Simulation summary

We ran MACE-MPA-0 (machine-learned potential) on MgCdSn2O6 (R3, #146) (under 9 GPa pressure) and found that its average volume per atom is 12 Å3/atom.

When fluorite-type SiO2 is calculated with WC, the average volume per atom is 8 Å3/atom. Experimentally, SiO2 (P3121) has a volume of 12.58 Å³/atom (diffraction).

We ran SevenNet-l3i5 (machine-learned potential) on WSiC2 (P3m1, #156) (ε_biax = -3.6% in the (0001) plane) and found that its average volume per atom is 11 Å3/atom.

We ran DFT (r2SCAN) on BaSrZr2O6 (Cmcm, #63) and found that its average volume per atom is 14 Å3/atom.

We ran MEAM (force field) on PtCu (Cmmm, #65) (remark: doubtful: it relaxed to a cell whose proportions differ from the given one's by over 8%) and found that its average volume per atom is 14 Å3/atom.

When HgBa2Ca2Fe3O8 (P4/mmm, #123) is calculated with DFT-PBEsol, the average volume per atom is 14 Å3/atom.

When Mn6IrNiN2 (P4/mmm, #123) (under 10 GPa pressure) is calculated with DFT (r2SCAN), the average volume per atom is 10 Å3/atom.

When demicheleite-(I) (BiSI) (Pnma) is calculated with r2SCAN+rVV10, the average volume per atom is 31 Å3/atom. Measurements on it find a volume of 29.62 Å³/atom (diffraction).